Computed values

| crystal | symmetry | system | functional | remark | result | lab value |
|---|---|---|---|---|---|---|
| HfZr2Ti3N6 | P1, No. 1 | V_Zr⁰ (site 2 of 2), calculated in a cell of 36 atoms | optB88-vdW | - | average DOS within approximately ±0.4 eV of the Fermi level 0.343 states/eV per atom | - |
| TaNbC2 | C2/m | (100) surface, 15.7 Å film | PBEsol | - | work function 4.0 eV | - |
| cubic SrF2(111) surface | Fm-3m, No. 225 | t_film = 13.5 Å | PBEsol+D3(BJ) | doubtful: it includes the strain energy of another functional's geometry | surface energy per unit area 0.6 J m-2 | surface energy 0.356 J/m² (single crystal, (111) face, cleavage) |
| MgCd3O4 | Pm-3m | - | PET-MAD-S 1.6 (machine-learned potential) | - | G_H 61.92 GPa; Hill-averaged Young's modulus 163.0 GPa; ν (Hill average) 0.316; aggregate compressional wave velocity V_P 5.673 km s⁻¹; transverse wave speed c_T in a polycrystalline solid 2.942 km s⁻¹; θ_D from elastic constants 424.2 K | - |
| WMoGeSi3 | P4mm, No. 99 | Si_Ge⁰, 24-atom supercell, elemental reference states | BLYP | doubtful: it includes the strain energy of another functional's geometry | E_f -0.9 eV | - |
| SrPbTi2O6 | Fm-3m, No. 225 | - | SevenNet-0+D3(BJ) (machine-learned potential) | - | incompressibility 174 GPa | - |
| Sb2S3 | Pnma, No. 62 | - | PBE+D3(BJ) | - | volume per atom 23 Å³ per atom | volume 24.36 Å³/atom (diffraction) |
| InAlPAs | R3m | - | PBE | - | volume per atom 25 Å³ per atom | - |
| Sc3CuS3TeSe | P-6, No. 174 | - | PBE | - | harmonic average of the effective mass of holes over crystal directions 0.792 m0; G_H 4.06 GPa; Hill-averaged Young's modulus 11.79 GPa; highest Γ-point phonon frequency of the simulation cell 370.9 cm-1; formation energy referenced to the P-62m phases of Sc3CuS3Se2 and Sc3CuS3Te2 -3.448 meV per atom; ν (Hill average) 0.452 | - |
| SnGeSi(001) surface | C2/m, No. 12 | 16.0 Å slab, dangling bonds saturated with H | PBE+D3(BJ) | doubtful: it includes the strain energy of another functional's geometry | surface formation energy with respect to the bulk and H2 molecules 0.754 J m-2 | - |
| hexagonal close-packed Ru(10-10) surface | - | t_film = 9.3 Å | r2SCAN | - | surface energy per unit area 3.2 J m-2 | - |
| Hf2TaS5Se | P3m1, No. 156 | V_S⁰ (site 2 of 5), 36-atom supercell, elemental reference states | PET-MAD-S 1.6 (machine-learned potential) | doubtful: it includes the strain energy of another functional's geometry | E_f 3.9 eV | - |
| HfMoN2 | P-6, No. 174 | - | r2SCAN | - | E_form -1.2 eV atom⁻¹ | - |
| SnSi2CGe2 | Imm2 | (100) surface, 5.4 Å film | optB88-vdW | - | work function 4.8 eV | - |
| Rh2O3 | R-3c | (0001) surface, 18.7 Å film | r2SCAN+D3(BJ) | - | valence band maximum below the vacuum level 5.1 eV | - |
| ScGe2SbTe5 | P3m1, No. 156 | - | PBEsol0 | - | computed largest energy gap near the Fermi level 1.286 eV; computed E_LUMO − E_HOMO 1.286 eV | - |
| HfTiO4 | P-421m, No. 113 | - | CHGNet 0.3.0 (machine-learned potential) | - | volume per atom 12 Å³ per atom | - |
| nitratine (NaNO3) | R-3c | - | PBEsol | - | computed largest energy gap near the Fermi level 3.054 eV; computed E_LUMO − E_HOMO 3.054 eV | - |
| TiSnSe4 | P2/m | sheet, 2 layers | PBE | doubtful: it includes the strain energy of another functional's geometry | cleavage energy E_cl 0.0 J m-2 | - |
| zinc-blende BP | F-43m, No. 216 | - | PBE | - | computed band gap 1.3 eV | band gap 2.0 eV (adamantine, 300 K) |
| ScAl2N3 | P-3m1, No. 164 | O_N (next to 1 Al and 4 Sc), 1-in-18 replacement | PBE | - | substitutional energy -2.2 eV | - |
| akimotoite (MgSiO3) | R-3 | - | PBEsol | - | static k value 9 | MgSiO3 (phase not stated): static permittivity 6 (ceramic, at 1 MHz) |
| rock-salt CsCl | Fm-3m | - | PBE | - | length of lattice vector a 7.064 Å; ρ 3.172 g/cc; mean distance to the closest neighbouring atom 3.532 Å; minimum interatomic distance 3.532 Å | a = 7.1 Å (rock-salt, high-temperature phase, above 445 C), density 3.23 g/cm³ (halite type, high-temperature phase) |
| SnCuO2(100) surface | P4/nmm, No. 129 | t_film = 7.7 Å | revPBE+D3(BJ) | - | average DOS within approximately ±0.2 eV of the Fermi level 0.369 states/eV per atom | - |